[DFT-HSE06] Zr2TiCu (P4/mmm) (remark: without LO-TO splitting): highest optical phonon frequency at Γ = 243 cm⁻¹
[MVS] Ba2AlNbO6 (Fm-3m), +3% strain along the [111] axis, no transverse cell relaxation: theoretical lowest direct bandgap = 3.420 eV
[DFT-PBEsol] hexagonal-diamond Ge: lowest Γ-point phonon frequency excluding acoustic modes (imaginary reported as negative) = 50.81 cm⁻¹, average κ_L at room temperature = 41.01 W/m·K, basal-plane (⊥ c) lattice thermal conductivity at room temperature = 41.83 W/m·K, lattice thermal conductivity parallel to c (300 K) = 39.35 W/m·K, isotopically pure lattice thermal conductivity κ_pure at room temperature, averaged over x, y and z = 45.62 W/m·K; vs measured: Ge (Fd-3m): thermal conductivity = 60 W/(m K) (300 K, handbook value); Ge (diamond, Fd-3m): thermal conductivity = 0.6 W/(cm K) (300 K)
[DFT-PBEsol] Ni3Sb (I4/mmm): density of states N(E) averaged over approximately E_F ± 0.4 eV = 0.845 states/eV per atom